cubic antiperovskite Sr3SiO (space group Pm-3m)
functional: N12
V/N: 24.4 Å3/atom
lab value: Sr3SiO (Pnma): volume = 25.54 Å³/atom (diffraction)

fluorite-type CuAl₂
functional: BEEF-vdW
V/N: 16.2 Å3/atom
lab value: CuAl2 (I4/mcm): volume = 14.96 Å³/atom (diffraction)

inverse Heusler Fe₂CoGa
functional: DFT-LDA
V/N: 10.8 Å3/atom
lab value: Fe2CoGa (Fm-3m): volume = 11.99 Å³/atom (diffraction)

tetragonal BaAg₂Sb₂ (space group I4/mmm)
functional: MACE-MPA-0 (machine-learned potential)
V/N: 28.1 Å3/atom

hexagonal Cr₃N (space group P6₃22)
functional: DFT (PBEsol)
V/N: 9.9 Å3/atom

PbFCl-type NdSF
functional: r2SCAN meta-GGA
V/N: 17.8 Å3/atom
lab value: volume = 17.76 Å³/atom (diffraction)

3R-NbSe₂
functional: rev-vdW-DF2
V/N: 21.8 Å3/atom
lab value: volume = 21.62 Å³/atom (diffraction)

rhombohedral TiPt₂Se₃S₃ (space group R3), superlattice with a 1 + 1 repeat
functional: rev-vdW-DF2
V/N: 20.6 Å3/atom

tetragonal Ti₄Fe₂IrRh (space group P4/mmm), superlattice with a 1 + 1 repeat
functional: optPBE-vdW
V/N: 14.2 Å3/atom

trigonal TlSnBi (space group P3m1)
functional: DFT-LDA
V/N: 28.6 Å3/atom

monoclinic Sr₂CaMgCd₂Sb₂As₂ (space group Cm)
functional: HSE06 hybrid DFT
V/N: 27.9 Å3/atom

tetragonal Pt₄CoNi (space group P4/nmm), superlattice with a 2 + 2 repeat
functional: r2SCAN meta-GGA
V/N: 13.9 Å3/atom